## monoclinic Na₂MnSnO₄ (P2/m), spins alternating (001) planes
hybrid DFT (HSE06) results
largest spin moment on one atom: 4.566 μB

## trigonal Ga₆Al₂Se₅S₃ (P3m1), +3% biaxial strain in the (0001) plane
HSE06+D3 results
lattice constant a: 3.798 Å
lattice constant c: 31.98 Å
density: 4.005 g/cm³
mean distance to the nearest neighbour: 2.433 Å
shortest distance from Ga to its first shell of neighbours: 2.401 Å
longest distance from Ga to its first shell of neighbours: 2.502 Å

## hexagonal YRu₃AlSn (P6₃/mmc)
DFT (LDA) results
density of states within about 0.4 eV of the Fermi level: 1.142 states/eV per atom

## orthorhombic IrCo₃Ni (Imm2), +1% biaxial strain in the (010) plane
SOGGA results
net moment: 0.0 μB/atom

## triclinic ordered Ta₀.₅Nb₀.₅Pt₇ (P1̄)
hybrid DFT (HSE06) results
energy of formation: -0.5 eV/atom

## trigonal Eu₂H₃Cl (P3̄m1), +2.4% biaxial strain in the (0001) plane, other dimensions held
LDA+U results
calculated band gap: 0.3 eV

## C4Si (R3m), -2.4% uniaxial strain along [0001]
DFT (PBEsol) results
mean electron mass: 0.42 m_e

## tetragonal CoNi₂Cu₂Al₅ (P4mm)
hybrid DFT (HSE06) results
energy of formation: -0.5 eV/atom

## monoclinic C₄H₃RuO₄P (Cc)
HSE06+D3 results
calculated band gap: 4.3 eV

## hexagonal Mn₃Sn (P6₃/mmc)
AM05 results
net moment: 2.5 μB/atom

## wurtzite-derived Mg₂PN₃, +2.4% uniaxial strain along [010], other dimensions held
RS-DDH results
calculated smallest direct gap: 6.338 eV

## CuF2 (P42/mnm)
DFT (PBEsol) results
remark: not the ground state
density of states within about 0.2 eV of the Fermi level: 0.861 states/eV per atom
largest spin moment on one atom: 0.552 μB
lab value: CuF2 (monoclinic distorted rutile, P21/c): ordered moment 0.75 μB (for Cu, neutron powder diffraction)

## rhombohedral GeBi₂Te₄ (R3̄m)
vdW-DF-C09 results
volume: 32 Å³/atom
lab value: volume 29.61 Å³/atom (diffraction)

## tetragonal LaYBi₂ (P4/mmm)
DFT (PBEsol) results
volume: 33 Å³/atom

## trigonal PbHgSe₂ (P3m1)
DFT (PBEsol) results
volume: 29 Å³/atom

## monoclinic FePSe (P2₁/c), +1.5% uniaxial strain along [001], other dimensions held
B1WC results
calculated band gap: 1.2 eV

## hexagonal YRu₂Li₃ (P6/mmm)
DFT (PBEsol) results
net moment: 0.1 μB/atom

## monoclinic Bi₂SbS₂ (C2/m), +4.5% biaxial strain in the (001) plane
CHGNet 0.3.0 (machine-learned potential) results
remark: doubtful: it relaxed to a cell whose proportions differ from the given one's by over 8%
energy relative to the unstrained cell: 1.528 meV/atom
mean in-plane stress, positive in tension: 0.168 GPa

## monoclinic NiAgCu₂ (P2/m), +1% biaxial strain in the (100) plane
DFT (r2SCAN) results
volume: 13 Å³/atom

## HfPd6Ge6 (P6/mmm)
hybrid DFT (HSE06) results
calculated band gap: 0.0 eV

## tetragonal Ba₂Au₄Zn₃Ga (P4̄m2), +3% biaxial strain in the (001) plane
DFT (r2SCAN) results
strain normal to the (001) plane: -3.626 %

## YScTi2V2Ir4 (C222), -3% biaxial strain in the (001) plane
DFT (PBEsol) results
volume: 17 Å³/atom

## monoclinic C₇H₆Cl₄N₂O₂ (Cc), at 4 GPa
rVV10 results
remark: doubtful
mean electron mass: 2.25 m_e

## hexagonal Ca₅MgSe₆ (P6̄2m)
PBEsol+SOC results
calculated band gap: 2.2 eV

## tetragonal Hg₂SnSiAs₄ (I4̄2m)
PET-OMat-S (machine-learned potential) results
energy of formation: 0.0 eV/atom

## monoclinic MnS₆F₂ (C2/m), -3.6% biaxial strain in the (010) plane
rev-vdW-DF2 results
volume: 18 Å³/atom

## Si3TeO8 (C2)
MACE-MPA-0 (machine-learned potential) results
lowest optical phonon at the zone centre (negative if imaginary): 86.43 cm⁻¹

## orthorhombic LiCN (lithium cyanide) (Pnma)
DFT (r2SCAN) results
remark: doubtful: it relaxed to a cell whose proportions differ from the given one's by over 8%
volume: 17 Å³/atom
lab value: volume 17.69 Å³/atom (diffraction)

## ZrTi7Au2Ag2 (I4mm), +0.75% biaxial strain in the (001) plane
BEEF-vdW results
density of states within about 0.4 eV of the Fermi level: 0.828 states/eV per atom

## tetragonal SnCd₃Se₄ (I4/mmm), -3% biaxial strain in the (001) plane
DFT (r2SCAN) results
strain normal to the (001) plane: 2.204 %

## orthorhombic inverse perovskite Sr₃SiO, -1.2% biaxial strain in the (001) plane
MACE-MPA-0 (machine-learned potential) results
energy relative to the unstrained cell: 2.267 meV/atom
mean in-plane stress, positive in tension: -1.205 GPa

## ferroelectric lithium niobate (R3c)
PBEsol+DMFT results
calculated band gap: 4.9 eV
lab value: optical gap 3.81 eV (optical absorption)